PBE predicts that NaAgBrI [R3m] has a length of lattice vector a of 4.412 Å, a length of lattice vector c of 20.94 Å, a crystallographic density Dx of 4.766 g/cm3 and a mean nearest-neighbour distance of 2.972 Å. PBE gives K4CrPtF12 [R-3m] (+1.5% biaxial strain in the (0001) plane) a largest local magnetic moment (spin contribution) of 1.605 μB, a strain-induced change in total energy of 0.608 meV/atom and an average of the two in-plane principal stresses (tension taken as positive) of 0.374 GPa. PBE gives CaHfTa2O8 [P2] (-1.6% uniaxial strain along [001]) a length of lattice vector a of 5.004 Å, a unit-cell parameter b of 5.865 Å, a length of lattice vector c of 5.181 Å, a crystallographic density Dx of 7.741 g/cm3, a mean nearest-neighbour distance of 1.981 Å and a shortest Ta nearest-neighbour distance of 1.894 Å. CHGNet 0.3.0+D3(BJ) (machine-learned potential) predicts that SrCaTi2O6 [Cmcm] (+2% biaxial strain in the (001) plane, other dimensions held) has a strain-induced change in total energy of 10.39 meV/atom and an average of the two in-plane principal stresses (tension taken as positive) of 6.946 GPa. LDA predicts that GeSb2Te4 [R-3m] (-1% uniaxial strain along [1-100]) has a strain-induced change in total energy of 0.339 meV/atom and a longitudinal stress in uniaxial tension (+) or compression (−) of -0.420 GPa. PBE predicts that Ta3NbO10 [Pm] (+0.5% uniaxial strain along [010]) has a length of lattice vector a of 3.865 Å, a unit-cell parameter b of 3.906 Å, a length of lattice vector c of 13.15 Å, a crystallographic density Dx of 6.655 g/cm3, a mean nearest-neighbour distance of 1.945 Å and a shortest Nb nearest-neighbour distance of 1.894 Å. PBE predicts that MgSnAl4O8 [F-43m] has an enthalpy of formation of -2.57 eV per atom. MACE-MPA-0 (machine-learned potential) predicts that CoAg [P-6m2] has a minimum optical phonon frequency ω_min at the Γ point (imaginary modes negative) of 82.48 cm^-1. PBEsol gives Na9Ga4 [Cmcm] an atomic volume of 25.8 Å3/atom. PBEsol gives zincblende NbN an enthalpy of formation of -0.86 eV per atom. Measurements on NbN (hexagonal) find a formation enthalpy of -56.8 kcal/mol. PBE+D3(BJ) gives TaPtS4 [C2/m] (at 4 GPa) a density of states within about 0.2 eV of the Fermi energy of 0.553 states/eV per atom. LDA predicts that SiGe [P-3m1] has a modulus of rigidity (Hill average) of 58.79 GPa, a polycrystalline Young's modulus (Hill) of 143.4 GPa, a single-crystal elastic constant C11 of 172.9 GPa, a single-crystal elastic constant C12 of 51.03 GPa, a single-crystal elastic constant C13 of 30.03 GPa and a single-crystal elastic constant C33 of 200.2 GPa. PET-OMAD-S+D3(BJ) (machine-learned potential) gives Ga3P2As [Imm2] an atomic volume of 20.3 Å3/atom. PBEsol gives RuCoPdSi6 [Imm2] an enthalpy of formation of -0.43 eV per atom. r2SCAN predicts that Fe2SeO6 [P321] has a magnetic moment per atom of 0.00 Bohr magnetons per atom. LDA predicts that W2Mo2SeTe7 [Pm] (+2% biaxial strain in the (001) plane) has a density of states within about 0.4 eV of the Fermi energy of 0.358 states/eV per atom. MACE-MPA-0 (machine-learned potential) predicts that BaSrHf2O6 [I4/mmm] has an atomic volume of 14.5 Å3/atom. HSE06@PBE predicts that Na2Bi2S3Se [Imm2] (-1.2% uniaxial strain along [010]) has a calculated energy band gap of 1.08 eV. PET-MAD-S 1.6 (machine-learned potential) gives Sc4InN5 [C2/m] (-1.5% uniaxial strain along [010]) an atomic volume of 11.5 Å3/atom. LDA gives GeC [P3m1] (-4.5% biaxial strain in the (0001) plane, other dimensions held) an electron effective mass m* of 0.61 m_e. PBEsol predicts that SnSiO4 [P21/c] (at 5 GPa) has a longest Si bond length in the first coordination shell of 1.862 Å and a volumetric strain of -2.162 %. PBEsol predicts that BiO2 [P42/mnm] (+2.4% uniaxial strain along [001]) has an atomic volume of 15.4 Å3/atom. As measured, unstrained BiO2 (P21/m) has a volume of 23.80 Å³/atom (298 K, diffraction). rSCAN gives SiGe2Sb4 [P21/m] a density of states within about 0.4 eV of the Fermi energy of 0.343 states/eV per atom. PBE+D3(BJ) predicts that In4Se3S [P-6m2] has an electron effective mass m* of 0.08 m_e. r2SCAN gives Ga3AlIn2N6 [P31m] a directional harmonic mean hole mass ⟨1/mh*⟩⁻¹ of 0.434 m_e. WC gives CoAg2Al2 [R-3m] (spins alternating (0001) planes) a density of states within about 0.4 eV of the Fermi energy of 0.537 states/eV per atom and a largest local magnetic moment (spin contribution) of 0.548 μB. LDA gives Cr3MnSi4 [R3] (+1.6% biaxial strain in the (0001) plane) (remark: doubtful) a magnetic moment per atom of 0.14 Bohr magnetons per atom. PBEsol+D3 predicts that a sheet of CuSn3O4 has a magnetic moment per atom of 0.01 Bohr magnetons per atom. PBE+D3(BJ) gives InS [C2/m] (on the lattice of InSe) (remark: without LO-TO splitting) a highest optical phonon frequency at Γ of 270 cm^-1. Experimentally, unstrained InS (Pnnm) has a highest zone-centre phonon of 317.6 cm⁻¹ (single crystal, 300 K, Raman scattering). r2SCAN gives NaH2N [I-4] (at 2 GPa) an electron effective mass m* of 0.48 m_e. PBEsol predicts that Li2CO3 [C2/m] has a minimum optical phonon frequency ω_min at the Γ point (imaginary modes negative) of -125.5 cm^-1, a ⟨ε∞⟩ of 2.688 and a directionally averaged long-wavelength refractive index of 1.639. Experiment gives Li2CO3 (monoclinic, C2/c) a refractive index of 1.43 (at 589 nm, lower of two listed values). PET-OMAD-S (machine-learned potential) predicts that In3AlSb4 [Cm] (Cm order with 42% unlike pairs) has an enthalpy of formation of -0.08 eV per atom.